In experiments on Mg(OH)2 (P-3m1), the formation enthalpy is -924.3 kJ/mol, or -1.916 eV per atom (at 298 K).
Task: estimate the r²SCAN+rVV10 result for brucite magnesium hydroxide.
Answer: E_f -1.9 eV per atom

Q: What does PBEsol give for Pt₂InSn (P6̄m2, hexagonal)?
A: The E_f is -0.5 eV per atom.

When ZnO (P63mc) is measured, the formation enthalpy is -350.5 kJ/mol (wurtzite, 298.15 K).
Task: estimate the r2SCAN result for wurtzite ZnO (P63mc).
Answer: E_f -1.6 eV per atom

Task: estimate the r2SCAN result for ThRuGe₂ (Cmcm, orthorhombic).
Answer: E_f -0.7 eV per atom

Experimentally, InAsO4 (phase not stated) has a formation enthalpy of -233.8 kcal/mol, or -1.69 eV/atom (298 K).
Q: What does PBEsol give for indium arsenate (P3₁21, trigonal)?
A: The E_f is -1.4 eV per atom.

Task: estimate the r2SCAN result for Cs₂Ba₂Te₃ (I2₁3, cubic).
Answer: E_f -1.7 eV per atom

Task: estimate the r²SCAN+rVV10 result for CuNbCl₆ (Cm, monoclinic).
Answer: E_f -1.3 eV per atom

Task: estimate the r2SCAN result for NbNiB (Cmcm, orthorhombic).
Answer: E_f -0.6 eV per atom